Calculated properties

Within DFT-HSE06, Ba2 Cl6 Mg1 (space group I4/m) is found to have a calculated band gap Eg of 5.71 eV.

In the lab, Ag1 Al1 S2 (I-42d) shows a band gap of 3.19 eV (the energy of the direct band-edge exciton, at 300 K, by thermoreflectance spectroscopy, on a single crystal). Within DFT-HSE06, Ag1 Al1 S2 (space group Cmmm) is found to have a calculated band gap Eg of 2.70 eV.

Within DFT-HSE06, Cl1 Cs3 O1 (space group Cmcm) is found to have a calculated band gap Eg of 2.25 eV.

RbK2AlF6 (space group Fm-3m) was studied in DFT-HSE06, where its calculated band gap Eg equals 8.13 eV.

Cr1 Mn1 N4 Sc2 (space group C2) was studied in HSE06+D3, where its calculated band gap Eg equals 0.52 eV.

Fe1 N2 W1 (space group P63/mmc) was studied in DFT-HSE06, where its calculated band gap Eg equals 0.00 eV.

Cl1 F1 Sr1 (space group R-3m) was studied in r2SCAN+rVV10, where its calculated band gap Eg equals 5.78 eV.

Experiment gives Nd2 O3 (P-3m1) an optical gap of 4.7 eV (at an unstated temperature, on a single crystal). Nd2 O3 (space group P4/mbm) was studied in DFT-HSE06 (remark: 4f levels left out), where its calculated band gap Eg equals 2.19 eV.